First-principles data

| Crystal | Space group | Case | measured | Functional | Remark | Result |
|---|---|---|---|---|---|---|
| Sc2InAlO6 | R3 | - | - | PBE | - | computed smallest direct gap 3.502 eV |
| spinel Y2CdS4 | Fd-3m | under 0.5 GPa | Y2CdS4 (spinel, Fd-3m) at ambient pressure: a = 11.172 Å, density 3.94 g/cm³ (X-ray density) | r2SCAN | - | lattice constant a 11.22 Å; density 3.933 g/cm³; mean distance to the nearest neighbour 2.610 Å; shortest distance from Y to its first shell of neighbours 2.732 Å; longest distance from Y to its first shell of neighbours 2.732 Å; change in volume -0.708 % |
| Ga3NP2 | P3m1 | - | - | PBEsol | - | density 4.616 g/cm³; mean distance to the nearest neighbour 2.153 Å; lattice constant a 3.638 Å; lattice constant c 8.950 Å; mean distance from the P site to its 4 nearest neighbours 2.297 Å |
| Mg3Hg2ZnTe6 | P3m1 | - | - | PBE | - | density 5.265 g/cm³; mean distance to the nearest neighbour 2.794 Å; lattice constant a 4.589 Å; mean distance from the Mg site to its 4 nearest neighbours 2.811 Å |
| MoSSe | - | nanosheet, ε_biax = +1.5% in plane | - | r2SCAN | - | mean distance to the nearest neighbour 2.456 Å; height between the outermost atoms 3.346 Å; shortest distance from Se to its first shell of neighbours 2.531 Å; longest distance from Se to its first shell of neighbours 2.548 Å |
| Ga3AsSb2 | P3m1 | uniaxial ε_[1-100] = +3.6%, ε⊥ = 0 | - | PBEsol | - | density of states within about 0.2 eV of the Fermi level 0.037 states/eV per atom; energy relative to the unstrained cell 10.05 meV/atom; uniaxial stress, positive in tension 3.414 GPa |
| Pt2NCl | P-4m2 | - | - | MACE-MPA-0 (machine-learned potential) | - | energy of formation 0.3 eV per atom |
| MnRuP2 | P21/m | -4.5% biaxial strain in the (100) plane | - | PET-MAD-S 1.6 (machine-learned potential) | - | volume 11 Å³ per atom |
| fluorite-type gold dialuminide | - | +1.5% uniaxial deformation along [001] | - | PET-OMat-S (machine-learned potential) | - | energy relative to the unstrained cell -0.183 meV/atom; uniaxial stress, positive in tension -0.217 GPa |
| cubic barium metastannate | - | - | smallest direct gap 3.1 eV (cubic perovskite, single crystal, optical transmission) | HSE06@PBE | - | computed smallest direct gap 2.439 eV |
| FeNi2O4 | Fd-3m | +0.5% biaxial strain in the (001) plane | - | PBE | doubtful | density of states within about 0.4 eV of the Fermi level 0.811 states/eV per atom; energy relative to the unstrained cell 0.107 meV/atom; mean in-plane stress, positive in tension 0.432 GPa |
| Bi2SeTe2 | - | nanosheet | - | HSEsol | - | electron affinity 4.5 eV |
| SrHfCu2Sb4 | P4mm | under 4 GPa | - | PBE | - | density of states within about 0.2 eV of the Fermi level 0.357 states/eV per atom |
| PdAs6H12O4 | C2/m | - | - | SevenNet-0 (machine-learned potential) | doubtful: it includes the strain energy of another functional's geometry | energy of formation -0.2 eV per atom |
| Hf2TiCN2 | P3m1 | - | - | SevenNet-l3i5 (machine-learned potential) | without LO-TO splitting | top optical phonon 562 cm⁻¹ |
| Ga3Al5As8 | P3m1 | +2.4% biaxial strain in (11-20), no Poisson relaxation | - | r2SCAN | - | mean distance to the nearest neighbour 2.484 Å; shortest distance from As to its first shell of neighbours 2.482 Å; longest distance from As to its first shell of neighbours 2.518 Å |
| AuIn | Fm-3m | - | AuIn (phase not stated): formation enthalpy -10.8 kcal/mol (298.15 K) | PET-OMat-S (machine-learned potential) | - | energy of formation -0.2 eV per atom |
| Sr3PCl3 | Pm-3m | lattice fixed to that of Ca3PCl3 | - | PBEsol | - | mean distance to the nearest neighbour 2.813 Å; mean distance from the Sr site to its 6 nearest neighbours 2.813 Å |
| MnBiS3 | C2/m | - | - | LDA | doubtful: it includes the strain energy of another functional's geometry | energy of formation -0.4 eV per atom |
| HfTi2C3 | C2/m | +2% uniaxial strain along [100] | - | PBE | - | volume 11 Å³ per atom |
| LiCuIn2Se4 | I-4 | (001) in-plane biaxial strain of -2.4% | - | PET-OMAD-S (machine-learned potential) | without LO-TO splitting | top optical phonon 385 cm⁻¹ |
| NaZnP | P4/nmm | -3% uniaxial deformation along [001] | unstrained NaZnP (P4/nmm): a = 4.066 Å | PBEsol | - | lattice constant a 4.033 Å; lattice constant c 6.641 Å; density 3.670 g/cm³; mean distance to the nearest neighbour 2.599 Å; shortest distance from P to its first shell of neighbours 2.469 Å; longest distance from P to its first shell of neighbours 2.469 Å |
| BaSrO2 | R-3m | (0001) in-plane biaxial strain of -1.5% | - | rigid-ion Morse (force field) | - | volume 19 Å³ per atom |
| Ga | Cmce | -4.5% biaxial strain in the (001) plane | unstrained Ga (Cmce): band gap 0 eV (a metal, no gap) | PBEsol | - | computed band gap 0.0 eV |
| In3GaN4 | Pc | - | - | r2SCAN | - | volume 14 Å³ per atom |
| yttrium (Y) | Im-3m | under 6 GPa | - | AM05+SOC | - | density of states within about 0.2 eV of the Fermi level 2.247 states/eV per atom; mean Fermi velocity 2.936 10⁵ m/s |
| HfZr3Si4O4 | I4mm | - | - | MACE-MPA-0 (machine-learned potential) | without LO-TO splitting | top optical phonon 483 cm⁻¹ |
| Ti5V2C2N5 | R3m | (0001) in-plane biaxial strain of -1.5% | - | PET-OMAD-S (machine-learned potential) | - | volume 9 Å³ per atom |
| Ge2Si3C3Sn2 | R3m | - | - | r2SCAN+rVV10 | - | density of states within about 0.2 eV of the Fermi level 0.155 states/eV per atom |
| ZrWSe4 | P4/mmm | - | - | PBE | doubtful: it includes the strain energy of another functional's geometry | energy of formation -0.3 eV per atom |
| Pb6O | P-31c | - | - | PBEsol | - | volume 26 Å³ per atom |
| calcium titanium trioxide (CaTiO3) | P4mm | - | CaTiO3 (orthorhombic perovskite, Pnma): smallest direct gap 3.5 eV (Gamma-Gamma, approximate) | GW (G₀W₀@PBEsol) | - | computed smallest direct gap 4.964 eV |